First-principles data

| Formula | Space group | System | Theory | Remark | Result | measured |
|---|---|---|---|---|---|---|
| TaRhSn | F-43m | +4.5% biaxial strain in the (001) plane | PBE0 | - | calculated band gap 1.85 eV | - |
| NbCoMo4 | Cmm2 | +1.6% biaxial strain in the (001) plane | DFT (r2SCAN) | - | longest distance from Co to its first shell of neighbours 2.875 Å; strain normal to the (001) plane -1.546 % | - |
| chalcostibite CuSbS2 | Pnma | +3.6% uniaxial strain along [100], other dimensions held | DFT (r2SCAN) | - | energy relative to the unstrained cell 8.810 meV/atom; uniaxial stress, positive in tension 3.614 GPa | - |
| Cd2RuZn3 | R-3m | - | DFT (PBEsol) | - | calculated band gap 0.00 eV | - |
| Al₄CuAg₂Ir | P3m1 | ε_[112̄0] = +1.6%, uniaxial | DFT (r2SCAN) | - | lattice constant a 4.219 Å; lattice constant c 8.104 Å; density 7.618 g/cm³; mean distance to the nearest neighbour 2.540 Å; shortest distance from Cu to its first shell of neighbours 2.438 Å; longest distance from Cu to its first shell of neighbours 2.945 Å | - |
| SnGe₂SiS₈ | P4̄ | - | PBEsol+D3(BJ) | - | electron effective mass 0.57 m_e | - |
| ZnSn₂Pb₃Te₆ | C2/m | - | DFT (r2SCAN) | - | density 7.242 g/cm³; mean distance to the nearest neighbour 3.032 Å; lattice constant a 19.56 Å; lattice constant b 4.525 Å; lattice constant c 9.065 Å; β of the conventional cell 105.0 ° | - |
| Lu₃LaO₄F₄ | Imm2 | - | DFT (PBEsol) | - | lowest optical phonon at the zone centre (negative if imaginary) 35.71 cm⁻¹; mean electronic relative permittivity 3.799; long-wavelength refractive index (mean over directions) 1.949 | - |
| NaCu4P3 | R-3m | - | DFT (r2SCAN) | - | density of states within about 0.2 eV of the Fermi level 0.428 states/eV per atom | - |
| In₄AsSb₃ | P3m1 | - | DFT (LDA) | - | formation energy -0.11 eV/atom | - |
| CsCl-type CuPd | - | - | SCAN | - | formation energy -0.13 eV/atom | formation enthalpy = -25.3 kJ/mol |
| Al₃CoRu₂Ti₃ | P6̄2m | - | optB88-vdW | - | volume 14.7 Å³/atom | - |
| K₂Fr₂OCl₂ | I4/mmm | - | hybrid DFT (HSE06) | - | electron effective mass 0.38 m_e | - |
| Ag₂CuSc₂ | I4/mmm | - | N12 | - | calculated band gap 0.00 eV | - |
| Si3Ge3N8 | Cc | - | GAM | - | electron effective mass 0.39 m_e | - |
| Zn₂Au₂Sr | Fmmm | - | HSEsol | - | calculated band gap 0.00 eV | - |
| Pt₄Si₃Ge | Pm | ε_[001] = -3%, uniaxial | HISS+SOC | - | volume 14.9 Å³/atom | - |
| Hg₂Cd₂S₃Se | Pmm2 | - | DFT (PBEsol) | - | bulk modulus 58 GPa | - |
| VTiGe | P4/nmm | - | DFT (r2SCAN) | - | lattice constant a 3.569 Å; lattice constant c 7.041 Å; density 6.347 g/cm³; mean distance to the nearest neighbour 2.572 Å | - |
| W2V2Si3Ge | Pm | on the lattice of W2Ti2Si3Ge | DFT (PBEsol) | - | electron-phonon coupling constant λ 0.482; electrons' mean free path at 300 K 3.825 nm | - |
| PbSbO₂Br | Cmcm | - | DFT (PBEsol) | - | formation energy -1.30 eV/atom | - |
| Al₂SrTe₄ | P4/nbm | - | MN15 | - | calculated smallest direct gap 3.606 eV | - |
| Al₄InP₃As₂ | R3m | under 1.5 GPa | r2SCAN+D4+SOC | - | volume 21.9 Å³/atom | - |
| Ca₄AsP₁₁ | P1 | (100) in-plane biaxial strain of -2% | DFT (r2SCAN) | - | lowest optical phonon at the zone centre (negative if imaginary) 66.83 cm⁻¹; mean electronic relative permittivity 9.509; long-wavelength refractive index (mean over directions) 3.084 | - |
| Ga₂V₂Y | I4/mmm | under 5 GPa | PET-OMat-S (machine-learned potential) | - | volume 17.0 Å³/atom | - |
| Hg3CdS4 | P-43m | - | HISS | - | calculated band gap 1.20 eV | - |
| Zr3SSe5 | P3m1 | - | r2SCAN0 | - | calculated band gap 1.91 eV | - |
| MgSnHg2S4 | I-42m | - | DFT (r2SCAN) | - | formation energy -0.54 eV/atom | - |
| Rb2CaMgBi2 | P-4m2 | - | DFT (PBEsol) | without LO-TO splitting | highest zone-center phonon 205 cm-1 | - |
| Mo | Im-3m | +3% uniaxial strain along [001] | r2SCAN-L | - | resistivity times mean free path, ρλ (in the basal plane) 6.256 10⁻¹⁶ Ω m²; resistivity times mean free path, ρλ (along c) 6.255 10⁻¹⁶ Ω m²; energy relative to the unstrained cell 16.10 meV/atom; uniaxial stress, positive in tension 10.59 GPa | - |
| CuMo₂Ti | F4̄3m | - | EAM (force field) | - | bulk modulus 150 GPa | - |
| Ti₄CAs₂N | P3̄m1 | - | PET-OMAD-S (machine-learned potential) | - | elastic constant C44 151.9 GPa; Poisson's ratio (Hill average) 0.271; longitudinal speed of sound in a polycrystal 7.093 km/s; transverse speed of sound in a polycrystal 3.976 km/s; elastic Debye temperature 564.4 K | - |